Computed values

[DFT-PBEsol] In5Ga2P5As2 (R3m), +1.5% biaxial strain in the (0001) plane: volume = 25 Å³/atom
[PET-MAD-S 1.6 (machine-learned potential)] ordered In0.25Ga0.625Al0.125As (P3m1, no. 156): volume = 24 Å³/atom
[WC] K2AgSb (potassium silver antimonide) (Cmcm, no. 63): volume = 33 Å³/atom; vs expt.: K2AgSb (C2221): volume = 33.97 Å³/atom (diffraction)
[PET-MAD-S 1.6 (machine-learned potential)] Zr3AgZn2 (P4/mmm), +1.6% biaxial strain in the (001) plane: volume = 19 Å³/atom
[GFN1-xTB (tight binding)] 2H graphite (C), uniaxial strain ∥ [1-100]: +2%: volume = 9 Å³/atom; vs expt.: unstrained C (P63/mmc): volume = 8.82 Å³/atom (diffraction)
[r2SCAN+rVV10] LiZnNO4 (I-4, no. 82): volume = 10 Å³/atom
[DFT-PBEsol] Ca2SiTe4 (I-42m, no. 121): volume = 39 Å³/atom
[DFT-PBEsol] BaAgI3 (C2/m): volume = 39 Å³/atom
[SevenNet-0 (machine-learned potential)] Ba2SrCa3Mg6 intermetallic (C2/m, no. 12): volume = 36 Å³/atom
[SevenNet-l3i5 (machine-learned potential)] CaMn2Ge2 (calcium manganese germanide) (Fmmm, no. 69): volume = 18 Å³/atom; vs expt.: CaMn2Ge2 (I4/mmm): volume = 18.92 Å³/atom (diffraction)
[BEEF-vdW] SnSe (R-3m) (remark: doubtful: it relaxed to a cell whose proportions differ from the given one's by over 8%): volume = 33 Å³/atom; vs expt.: SnSe (Fm-3m): volume = 27.27 Å³/atom (diffraction)
[DFT-r2SCAN] ThCr2Si2-type SrCo2Si2, -1% isotropic strain within the (001) plane: volume = 16 Å³/atom
[DFT-HSE06] MgNi2AsP (Fmm2, no. 42): volume = 14 Å³/atom
[vdW-DF-cx] YTiSi (P4/nmm): volume = 20 Å³/atom
[DFT-r2SCAN] Ba2CoO3 (Immm): volume = 17 Å³/atom
[DFT-PBEsol] HfNiZn2 intermetallic (F-43m, no. 216): volume = 14 Å³/atom